Computed values

Measurements on Cs2TeI6 (Fm-3m) find a = 11.72 Å (cubic) and a density of 4.83 g/cm³ (K2PtCl6 type, calculated from X-ray cell, X-ray powder diffraction). Within r2SCAN, cesium tellurium iodide [Fm3̄m, No. 225] is found to have a unit-cell parameter a of 11.90 angstrom, a density ρ of 4.555 g/cm³ and a ⟨dNN⟩ of 3.235 angstrom.
Within PET-OMat-S (machine-learned potential), ZnNi₂Sc₃ [P4/mmm, No. 123] is found to have a highest Gamma-point phonon wavenumber of the calculated cell of 255.2 1/cm.
delafossite CoPdO₂ [R3̄m, No. 166] (uniaxial strain ε = +1.5% along [0001]) was studied in HSE12s, where its lowest zone-center optical phonon frequency (negative if imaginary) equals 174.8 1/cm.
BiTl₂YS₄ [P2/m, No. 10] was studied in SevenNet-0 (machine-learned potential), where its bulk modulus K equals 43 GPa.
Within PBEsol, Pd₂LaSrP₂ [P3̄m1, No. 164] is found to have an elastic stiffness c33 of 126.4 GPa, an elastic stiffness c44 of 38.49 GPa, a Poisson's ratio (Hill) of 0.304, an isotropic aggregate VP of 4.779 km s⁻¹, a polycrystalline transverse sound velocity of 2.537 km s⁻¹ and a Debye temperature (elastic) of 306.3 K.
Within PBEsol, AlAu₂Y [Fm3̄m, No. 225] (remark: without LO-TO splitting) is found to have a highest optical phonon frequency at Γ of 198 1/cm.
Au₂Cs₃Br [Immm, No. 71] (under 2 GPa) was studied in r2SCAN, where its longest center-to-vertex distance in the Br coordination polyhedron equals 3.497 angstrom and its volume strain εV equals -12.77 %.
Within PBEsol, chromium phosphide [I4₁md, No. 109] (at the lattice parameters of VP) is found to have a ⟨dNN⟩ of 2.351 angstrom and an average Cr-site bond length (6 nearest neighbors) of 2.370 angstrom.
Measurements on unstrained SiO2 (C2221) find a volume of 15.08 Å³/atom (diffraction). Within r2SCAN, SiO2 [C2221] (+4.5% uniaxial strain along [001]) (remark: doubtful: the cell's symmetry or starting geometry may have kept it from a lower structure) is found to have a mean atomic volume of 15.7 Å3/atom.
Al₃GaP₃Sb [Cm, No. 8] (uniaxial strain ε = -3% along [010]) was studied in PBEsol (remark: doubtful: the gap is so narrow that the bands may be crossed or inverted), where its computed Eg (direct) equals 0.022 eV.
Within r2SCAN, RuFeB₂ [Imm2, No. 44] is found to have a DOS within ~0.2 eV of EF of 0.422 states/eV per atom, an average band velocity magnitude at EF of 4.177 10⁵ m/s, a G_VRH of 155.3 GPa, a Young's modulus (Voigt–Reuss–Hill average) of 395.8 GPa, a Poisson's ratio (Hill) of 0.274 and an isotropic aggregate VP of 7.935 km s⁻¹.
Within PET-OMAD-S (machine-learned potential), ZnPdLaSi₂ [I4̄m2, No. 119] is found to have a bulk modulus K of 107 GPa.
Within HSE12s, 1T-vanadium ditelluride [P3̄m1, No. 164] ((0001) biaxial strain, ε∥ = -4.5%, ε⊥ = 0) is found to have a maximum atom-resolved spin moment of 1.923 μ_B.
Within PBEsol, SnCs₂BrI₃ [Immm, No. 71] is found to have a mean atomic volume of 47.5 Å3/atom.
InCu₂Sc₃ [P4/mmm, No. 123] was studied in PET-OMAD-S (machine-learned potential), where its mean atomic volume equals 18.2 Å3/atom.
InAg₃Sr₂ [Cm, No. 8] (under 2 GPa) was studied in rev-vdW-DF2, where its DOS within ~0.2 eV of EF equals 0.580 states/eV per atom.
Li₅PSe [P4/mmm, No. 123] was studied in PBEsol, where its ε(0) equals 16.2.
Within PET-MAD-S 1.6 (machine-learned potential), RbKZnO2 [I4mm] is found to have a mean atomic volume of 21.4 Å3/atom.
Ag₂BaCl₈ [I422, No. 97] was studied in HSE06, where its electron effective mass equals 0.75 mₑ.
Within MACE-MPA-0 (machine-learned potential), InTl₂Na₃O₆ [C2/m, No. 12] is found to have a lowest zone-center optical phonon frequency (negative if imaginary) of 66.07 1/cm.
AcCsTeSe [R3m, No. 160] (uniaxial strain ε = +1% along [112̄0]) was studied in r2SCAN+D4, where its lowest zone-center optical phonon frequency (negative if imaginary) equals 47.03 1/cm, its ε∞ (isotropic average) equals 4.797 and its n∞ (orientational average) equals 2.190.
Within PET-OMAD-S (machine-learned potential), Ga3AlSb4 [Amm2] (+2.4% uniaxial strain along [001], other dimensions held) is found to have a lowest zone-center optical phonon frequency (negative if imaginary) of 43.09 1/cm.
Within PBEsol, LaCuSi [P-6m2] (on the lattice of LaZnSi) is found to have an orientation-averaged ρλ product of 20.80 10⁻¹⁶ Ω m², a bulk resistivity × MFP, basal plane of 17.92 10⁻¹⁶ Ω m² and a bulk resistivity × MFP, c direction of 30.61 10⁻¹⁶ Ω m².
Within HSE06, W₃CrSb₈ [P422, No. 89] (remark: not the ground state) is found to have a magnetic moment of 0.44 μB per atom.
InAlCr₈ [P1̄, No. 2] was studied in HSE06 (remark: not the ground state; doubtful), where its bulk modulus K equals 224 GPa.
Within PET-OMat-S (machine-learned potential), SnPtMn₂ [F4̄3m, No. 216] (remark: not the ground state) is found to have a lowest zone-center optical phonon frequency (negative if imaginary) of 114.8 1/cm.
Al₂Ag₂TeS₃ [C2, No. 5] was studied in HSE06, where its computed band gap Eg equals 2.60 eV.
Within PET-MAD-S 1.6 (machine-learned potential), Hg4STe3 [Pmm2] is found to have a lowest zone-center optical phonon frequency (negative if imaginary) of 15.97 1/cm.
GeSi₄ [I4̄m2, No. 119] (under 1.5 GPa) was studied in PBEsol (remark: without LO-TO splitting), where its highest optical phonon frequency at Γ equals 502 1/cm.
Measurements on BN (hexagonal (h-BN), P63/mmc) find a smallest direct gap of 6.4 eV (film, 300 K, photocurrent spectroscopy). Within evGW0@r2SCAN, hexagonal boron nitride (uniaxial strain ε = +3.6% along [11̄00]) is found to have a computed Eg (direct) of 6.412 eV.
Within GW (G0W0 from HSE06), Mg₂Sr₃BaP₄ [Cm, No. 8] is found to have a computed band gap Eg of 2.16 eV.
NiCu₂SiO₄ [P2/m, No. 10] (uniaxial strain ε = -0.8% along [001]) was studied in HSE06, where its computed band gap Eg equals 3.06 eV.